Calculated properties

Q: What does Meep, on r2SCAN with the gap of HSE06 give for GaMg3N3 in R3m?
A: The WGP extinction ratio at 193 nm is 36.9 dB and the 193 nm transmittance as a wire-grid polarizer is 26 %.

Q: What does HSE06, intrinsic part, bands filled at 300 K give for PbSbTe in P3m1?
A: The spin Hall conductivity σSH from the HSE06 hybrid functional is 16 ħ/e S/cm and the collinear spin Hall conductivity from HSE06 with spins parallel to the spin current is 29 ħ/e S/cm.

Task: estimate the GGA-PBEsol result for Y3C12Se2 in P-3m1.
Answer: electron-phonon resistivity at 300 K 43.6 μΩ-cm

Q: What does r²SCAN give for Be3SiP2Se2 in P-4m2 (temperature: 600, grain: 20)?
A: The lattice thermal conductivity along [001] at 600 K obtained by solving the BTE with r2SCAN force constants is 18.29 W/(m·K).

Q: What does r²SCAN give for Mo2VCa2Rb3O12 in C2/c?
A: The incompressibility is 38 GPa.

Q: What does r²SCAN give for a (321)-oriented Mg4B6O12S surface in I-43m (remark: may be polar)?
A: The γ_surf is 1.37 J/m2.

Task: estimate the HSE result for bismuth magnesium titanate in P2_1/c.
Answer: cell volume per atom 12.0 Å3/atom

Q: What does r2SCAN+rVV10 give for defect chalcopyrite mercury gallium sulfide?
A: The cell volume per atom is 22.4 Å3/atom.
When it is measured, the volume is 22.21 Å³/atom (diffraction).

Q: What does r2SCAN+D4 give for Hg9Lu2Ge4F24 in P-1?
A: The incompressibility is 31 GPa.

Task: estimate the HSE result for strontium zincate in Pnma.
Answer: calculated Eg (direct) 3.85 eV
When SrZnO2 (Pnma) is measured, the band gap is 3.95 eV (nanostructure, optical absorption edge).

Q: What does r²SCAN give for a (11-21)-oriented Ag2Li3F4 surface in P3m1?
A: The γ_surf is 0.59 J/m2.

Task: estimate the HSE result for MgSrPF in P4/nmm.
Answer: calculated Eg (direct) 2.47 eV, density ρ 3.38 g/cm3 and decomposition energy ΔEd (compound minus competing phases) 30 meV/atom

Q: What does derived from first-order quasi-harmonic phonons in HSE06 (with r2SCAN's k-mesh correction) give for hafnium dioxide in Pbcn?
A: The absolute difference between the HSE06 mean linear thermal expansion coefficient from 300 to 1000 K and 5 × 10⁻⁶/K is 1.2 ×10⁻⁶ K⁻¹.

Task: estimate the PBEsol, from the optical spectrum result for Cu5Li2S5 in C2 (wavelength: 633, thickness: 10).
Answer: intraband plasma frequency 3.88 eV

Q: What does r²SCAN give for LiBa2Mg2Ga5N8 in P2/m?
A: The incompressibility is 119 GPa.

Q: What does Boltzmann equation in PET-MAD, on a structure that the potential relaxed and DFT didn't give for TlK2AsTe3 in P2_13 (temperature: 300)?
A: The proportion of lattice thermal conductivity due to interband phonon tunnelling at 300 K (Boltzmann transport, machine-learned interatomic potential) is 45.08 %, the Γ_4ph/Γ_total of heat-carrying modes (300 K, BTE, ML potential) is 13.1 %, the mean free path above which phonons carry half of the heat at 300 K (Boltzmann transport, machine-learned potential) is 7.8 nm, the phonon thermal conductivity along a at 300 K from the BTE with MLIP force constants is 0.21 W/(m·K), the lattice contribution to the thermal conductivity along b at 300 K (Boltzmann transport, ML interatomic potential) is 0.21 W/(m·K) and the phonon thermal conductivity along the c axis at 300 K from the BTE with an ML potential is 0.21 W/(m·K).

Q: What does r²SCAN give for lithium monoboride in P6_3/mmc?
A: The cell volume per atom is 10.8 Å3/atom.

Task: estimate the time-dependent r2SCAN result for Ir2W5B14 in Pmmn.
Answer: TDDFT principal electron energy-loss peak position 26.4 eV

Task: estimate the HSE result for Sn2CuK3Si2 in Pmmn.
Answer: calculated Eg (direct) 1.25 eV, density ρ 3.10 g/cm3 and decomposition energy ΔEd (compound minus competing phases) 52 meV/atom

Q: What does r2SCAN, for the best-conducting or the mean polarisation give for Mo3CsS3 in P6_3/m?
A: The photon energy for an interband contribution of 1 to the imaginary permittivity (light polarized along the best-conducting direction or polarization-averaged) is 2.14 eV and the lowest plasmon energy for the electric field along the most conductive direction or averaged over directions is 0.84 eV.

Task: estimate the r2SCAN+rVV10 result for Bi2CdIr2Zr in I-42d.
Answer: cell volume per atom 22.4 Å3/atom

Task: estimate the r²SCAN result for bismuth oxyselenide in I4/mmm.
Answer: incompressibility 87 GPa

Q: What does r2SCAN+rVV10 give for PdAsSe in Pbcn?
A: The calculated band-gap energy is 0.58 eV.

Task: estimate the r2SCAN+rVV10 result for WMoTe4 in P-6m2.
Answer: density ρ 8.48 g/cm3, decomposition energy ΔEd (compound minus competing phases) 16 meV/atom and E_coh per atom 4.23 eV per atom